Calculated properties

When trigonal Mg₃S₂Se [P-3m1] ((11-20)-plane biaxial strain: +2%, cell clamped out of plane) is calculated with HSE06@PBE, the calculated energy band gap is 2.84 eV.
We ran WC on WO3 [P4/nmm] (-3% biaxial strain in the (110) plane, other dimensions held) and found that its calculated energy band gap is 0.59 eV. Experiment gives unstrained WO3 (phase not stated) a band gap of 2.8 eV (indirect, approximate).
We ran HSEsol on tetragonal ordered Ba₀.₅Sr₀.₅Hf₀.₅Zr₀.₅O₃ [P4/nmm] and found that its calculated energy band gap is 4.87 eV.
We ran HSE06 on MgGeN2 [P3m1] (+6.75% shear strain between [1-100] and [0001]) and found that its calculated energy band gap is 1.41 eV. In experiments on MgGeN2 (Pna21), the band gap is 4.28 eV (film, optical transmittance).
We ran HSE06@PBE on CdI2-type magnesium iodide ((0001)-plane biaxial strain: +2.4%) and found that its calculated energy band gap is 4.25 eV.
When cubic ordered Ba₀.₅Sr₀.₅TiO₃ [Fm-3m] (uniaxially strained by -1% along [110]) is calculated with GLLB-SC, the calculated energy band gap is 3.78 eV. Measurements on Ba0.5Sr0.5TiO3 (alloy, Pm-3m) find an optical gap of 3.05 eV (film, spin-coated at 5500 rpm on Si(100), annealed 850 C, reflectance Tauc plot).
We ran r²SCAN on GeCSi2O8 [P3] (at 15 GPa) and found that its calculated energy band gap is 5.11 eV.
When rhombohedral ordered In₀.₅AlGa₀.₅O₃ [R3] is calculated with PBE, the calculated energy band gap is 2.95 eV.
When tetragonal ordered Mg₀.₅Zn₀.₅F₂ [I4₁/amd] (fixed CdZnF₄ cell) is calculated with LDA, the calculated energy band gap is 3.36 eV.
When trigonal ordered GaP₀.₅As₀.₅ [P3m1] is calculated with HSE06, the calculated energy band gap is 1.55 eV. When GaP0.5As0.5 (alloy, F-43m) is measured, the band gap is 2.0 eV (300 K).
We ran GW (G0W0 from PBE) on cubic Cs₂TlBiF₆ [Fm-3m] and found that its calculated energy band gap is 4.10 eV.
We ran PBE on rhombohedral Ti₂NP [R-3m] and found that its calculated energy band gap is 0.00 eV.